Calculated properties

Zr₄Hf₃CN₆ [P1, No. 1], neutral hafnium vacancy (site 1 of 3), vs. pure elements, 28 atoms/cell / LDA (remark: doubtful: it includes the strain energy of another functional's geometry) / defect formation energy: 3.7 eV
Cs2Rb2K4Pd3PtTe8 [P1] / r2SCAN / energy of formation: -0.9 eV/atom
BaPtNiAl5 [Imm2], (100) surface, 8.2 Å film / mBEEF (remark: doubtful: it includes the strain energy of another functional's geometry) / surface energy: 1.3 J/m2
Cu2ZnI4 [P-42m], Hg substituting for Zn, 1 in 4 / DSH / theoretical widest gap near the Fermi level: 3.210 eV / theoretical gap between filled and empty levels: 3.210 eV; vs experiment: Cu2ZnI4 (I-42m): band gap = 3.1 eV (film, optical absorption)
SiS [Cmc2₁, No. 36] / HSE06+D3 / volume: 23 Å³/atom
Cd2HgSeTe2 [C2], Sb substituting for Te, 1 in 8 / LDA (remark: doubtful: it includes the strain energy of another functional's geometry) / substitution energy: 0.9 eV
VNb₂CN₂ [Pm, No. 6], substitutional phosphorus on the carbon site (site 1 of 2), 1-in-4 replacement / HSE12 / density of states within about 0.4 eV of the Fermi level: 0.290 states/eV per atom
ordered CuGa₀.₅Al₀.₅Te₂ [I4̄, No. 82], substitutional indium on the gallium site, 1-in-4 replacement / HSE06 / theoretical widest gap near the Fermi level: 1.512 eV / theoretical gap between filled and empty levels: 1.512 eV; vs experiment: CuGa0.5Al0.5Te2 (alloy, I-42d): band gap = 1.42 eV (nanostructure)
TiVO4 [I41md], (110) surface, 11.4 Å film / HSE06 / ionization energy: 6.5 eV
In₂NiGeO₆ [R3, No. 146], substitutional gallium on the germanium site, 1-in-4 replacement / r2SCAN+rVV10 / net spin moment of the cell: 7 μB / largest spin moment on one atom: 1.679 μB
ordered In₂Se₀.₂₅S₀.₇₅ [Cm, No. 8] / r2SCAN / density of states within about 0.4 eV of the Fermi level: 0.222 states/eV per atom / highest zone-centre vibration of the computed cell: 187.5 cm⁻¹ / energy of mixing from In2Se and In2S in the Cmcm structure: 2.855 meV/atom
Cu₂LaF₆ [C2/m, No. 12], (110) face, 3.7 Å thick film / HISS / theoretical band gap: 0.6 eV
WTi2VC4, (11-20) film, about 8 Å thick / PBEsol / density of states within about 0.2 eV of the Fermi level: 0.410 states/eV per atom
IrMoTiZr [F4̄3m, No. 216], substitutional hafnium on the titanium site, 1-in-8 replacement / LDA / density of states within about 0.4 eV of the Fermi level: 0.775 states/eV per atom
ordered CsK₀.₅Rb₀.₅TeSe₂ [Cm, No. 8] / r2SCAN / hole mass (harmonic mean over directions): 1.557 m_e / energy of mixing from Cs2KRbTe6 and Cs2KRbSe6 in the Cm structure: -52.41 meV/atom
HgCa, (110) film, approximately 10 Å thick, with Cd on the outermost Hg sites / PBEsol / work function: 3.3 eV
breyite (CaSiO₃) [P1̄, No. 2] / r2SCAN+D3(BJ)-ATM / energy of formation: -3.3 eV/atom; vs experiment: formation enthalpy = -1635.7 kJ/mol (β, 298 K)
LaKS₂ [R3̄m, No. 166], (112̄0) face, 6.4 Å thick film / PBEsol / surface energy: 0.8 J/m2
CdCu₂SiS₃Se [Cm, No. 8], (010) face, 11.6 Å thick film / r2SCAN+D3(BJ)-ATM / theoretical smallest direct gap: 1.587 eV
CoRh₄ [I4/mmm, No. 139] / MACE-MPA-0 (machine-learned potential) / volume: 14 Å³/atom
SnAl₃Ga₂Sr₅ [P6̄m2, No. 187], substitutional zinc on the gallium site, 1-in-6 replacement / r2SCAN / substitution energy: 0.6 eV
RbIn4 [I4/mmm], neutral In vacancy (5-fold site), 25-atom cell / r2SCAN / mean outward shift of the defect site's first shell of neighbours: -0.059 Å / largest shift of a host atom: 0.490 Å
wolframite InTaO4 [P2/c] / r2SCAN / bulk modulus: 190 GPa; vs experiment: bulk modulus = 179 GPa (powder, X-ray diffraction under pressure)
In4PAsBi2 [Amm2] / r2SCAN / bulk modulus: 47 GPa